Benchmark for CsBeAsO4 (Pna21)

Volume
- calculated, r2SCAN0: 15.13 Å³/atom
- calculated, r²SCAN: 15.36 Å³/atom
- measured: 15.20 Å³/atom (293 K, diffraction)